Ni4Al5O (space group P-4m2) was studied in r2SCAN meta-GGA, where its volume equals 11.9 Å³/atom.
Within r2SCAN meta-GGA, orthorhombic Li2Cu2SiTe4 (space group Pnma, No. 62) is found to have a volume of 24.5 Å³/atom.
trigonal Ti7V2TlSnC8 (space group P3m1, No. 156) was studied in r2SCAN meta-GGA, where its volume equals 11.6 Å³/atom.
Within r2SCAN meta-GGA, rhombohedral La2Ir3Ga (space group R-3m, No. 166) is found to have a volume of 19.1 Å³/atom.
Within r2SCAN meta-GGA, hexagonal Pr3Y2Pt3 (space group P63/mcm, No. 193) is found to have a volume of 25.8 Å³/atom.
Within DFT (PBEsol), cubic LiPt2Be (space group Fm-3m, No. 225) is found to have a volume of 11.5 Å³/atom.
Within r2SCAN+rVV10, orthorhombic Ba2BeS2F2 (space group Ibam, No. 72) is found to have a volume of 20.6 Å³/atom.
Within r2SCAN meta-GGA, trigonal Zr30CoIn4CBi18 (space group P31m, No. 157) is found to have a volume of 22.7 Å³/atom.
Within r2SCAN meta-GGA, hexagonal Na3CaPt6B2 (space group P6/mmm, No. 191) is found to have a volume of 17.4 Å³/atom.
Within DFT (PBEsol), cubic KBaBiZrO6 (space group F-43m, No. 216) is found to have a volume of 14.5 Å³/atom.
monoclinic Ni5Zn3Ga2 (space group C2/m, No. 12) was studied in r2SCAN meta-GGA, where its volume equals 11.7 Å³/atom.
orthorhombic MnSiN2 (space group Pna21, No. 33) was studied in r2SCAN meta-GGA, where its volume equals 10.7 Å³/atom. Measurements on it find a volume of 10.83 Å³/atom (diffraction).
orthorhombic ordered SiSe0.4S1.6 (space group Ibam, No. 72) was studied in r2SCAN+rVV10, where its volume equals 25.0 Å³/atom.
modified spinel Mg2SiO4 was studied in r2SCAN meta-GGA, where its volume equals 9.6 Å³/atom. When it is measured, the volume is 9.63 Å³/atom (diffraction).
Within r2SCAN+rVV10, orthorhombic GdAg16Cd7InSn7Te16Se16 (space group Cmm2, No. 35) is found to have a volume of 30.0 Å³/atom.
Within HSE06+D3, trigonal NaLi3B4C4 (space group P-3m1, No. 164) is found to have a volume of 7.7 Å³/atom.